RhCoHgAl (F-43m, #216)
functional: GGA-PBEsol
remark: doubtful
highest spin moment of any atom: 0.227 μB

montroydite (HgO) (Pnma), -2.4% uniaxial strain along [010], other dimensions held
functional: optB88-vdW
remark: doubtful
hole effective mass mh* harmonically averaged over directions: 1.254 m_e

CuInSe2 (R-3m)
functional: HSE
mean atomic volume: 20.4 Å^3/atom
lab value: CuInSe2 (I-42d): volume = 24.30 Å³/atom (293 K, diffraction)

ScAgTiSe4 (Imma, #74), in the ScAgZrSe4 lattice
functional: PBEsol+DMFT
largest long-lived d-shell local moment in the paramagnetic state: 0.027 μB
largest instantaneous d-electron local moment: 1.430 μB

Ni3Co2 (Cmmm)
functional: r²SCAN
average DOS within approximately ±0.2 eV of the Fermi level: 0.735 states/eV per atom
electron spin polarization in an energy window around EF: -62.32 %
highest spin moment of any atom: 2.006 μB

TaWMo2S8 (P3m1)
functional: rVV10
average DOS within approximately ±0.4 eV of the Fermi level: 0.193 states/eV per atom
Voigt–Reuss–Hill shear modulus: 33.50 GPa
Hill Young's modulus EH: 84.24 GPa
elastic tensor component C11: 204.2 GPa
elastic tensor component C12: 58.21 GPa
elastic tensor component C13: 12.03 GPa

Y3Pd2In3 (P-62m, #189), under biaxial strain of -2.4% in the (0001) plane
functional: GGA-PBEsol
remark: doubtful
average DOS within approximately ±0.2 eV of the Fermi level: 0.686 states/eV per atom
elastic strain energy: 9.317 meV atom⁻¹

UFe2Ge2 (I4/mmm, #139), +2% strain applied along the [001] axis
functional: PBEsol+SOC
average DOS within approximately ±0.2 eV of the Fermi level: 1.244 states/eV per atom
highest spin moment of any atom: 1.241 μB
maximum absolute site-resolved orbital moment m_orb: 1.738 μB